Simulation summary

GGA-PBE predicts that monoclinic ordered Hf0.25Ti0.75O2 (C2/m, #12) (+1% biaxial strain in the (100) plane) has a hole effective mass (harmonic mean over directions) of 2.405 m_0.

PET-OMat-S (machine-learned potential) predicts that hexagonal MgZn2O3 (P6_3mc, #186) (at 6 GPa) has an average volume per atom of 11.8 Å3/atom.

PBE0@PBE gives Sn3SiO8 (Cmmm) (+3% biaxial strain in the (100) plane) a theoretical electronic band gap of 3.02 eV.

PET-OMat-S (machine-learned potential) predicts that rhombohedral HfW4C5 (R-3m, #166) has an average volume per atom of 10.9 Å3/atom.

PET-OMat-S (machine-learned potential) gives tetragonal NbP (I4_1md, #109) (-0.5% biaxial strain in the (001) plane) (remark: without LO-TO splitting) a highest phonon wavenumber at q = 0 (without LO–TO splitting) of 371 1/cm. Experiment gives unstrained NbP (non-centrosymmetric body-centred tetragonal (NbAs type), I41md) a highest zone-centre phonon of 389.2 cm⁻¹ (single crystal, 300 K, polarized micro-Raman).

GGA-PBEsol gives rhombohedral CdPbO3 (R32, #155) a ρ_calc of 8.708 g cm⁻³, an average nearest-neighbor distance of 2.197 Å, a unit-cell parameter a of 5.713 Å, a c of 14.88 Å and an average nearest-neighbor distance at the 6-coordinate Pb site of 2.213 Å.

SevenNet-0 (machine-learned potential) gives Cd2GeSiO6 (R3) a formation energy of -1.73 eV per atom.

GGA-PBE predicts that an isolated sheet of ordered Sc2S1.5Se1.5 has a unit-cell parameter a of 3.810 Å, a cell parameter along the b axis of 6.602 Å, an average nearest-neighbor distance of 2.571 Å and a thickness d from the bottommost to the topmost atom of 6.210 Å.

GGA-PBE predicts that cotunnite-type CaH2 (Pnma, #62) (-2.4% biaxial strain in the (010) plane, other dimensions held) (remark: without LO-TO splitting) has a highest phonon wavenumber at q = 0 (without LO–TO splitting) of 1169 1/cm.

GGA-PBEsol predicts that trigonal BeZnS2 (P3m1, #156) has a c13 of 45.95 GPa, a c33 of 191.0 GPa, a c44 of 37.87 GPa, a ν (Hill average) of 0.279, a longitudinal wave velocity of the polycrystalline aggregate of 6.477 km/s and a transverse elastic wave velocity in the polycrystal of 3.589 km/s.

GGA-PBE predicts that tetragonal LaNbO4 (I4_1/a, #88) (-1% biaxial strain in the (001) plane) has a strain perpendicular to the (001) plane of 0.930 %.

rSCAN gives rhombohedral NaAlO2 (R-3m, #166) a theoretical smallest valence-to-conduction band gap at the same k-point of 2.155 eV.

r²SCAN+D3(BJ) gives monoclinic ZrSnSe4 (C2/m, #12) (+2% uniaxial strain along [001], other dimensions held) an average nearest-neighbor distance of 2.693 Å, a smallest first-neighbour distance of selenium of 2.687 Å and a first-shell Se bond distance (max.) of 2.787 Å.

GGA-PBE gives tetragonal Pb2HfSnO6 (P4/mmm, #123) (on the lattice of Pb2TiSnO6) a theoretical smallest valence-to-conduction band gap at the same k-point of 2.426 eV.

GW (G0W0@PBE) gives tetragonal ordered Hf0.5Ti0.5O2 (I-4m2, #119) (+2% biaxial strain in the (001) plane, other dimensions held) a theoretical smallest valence-to-conduction band gap at the same k-point of 4.080 eV.

MEAM (force field) predicts that hexagonal CoCu (P-6m2, #187) (+0.8% biaxial strain in the (10-10) plane) has a total energy per atom referenced to zero strain of 1.300 meV/atom and an average in-plane stress (tensile positive) of 2.215 GPa.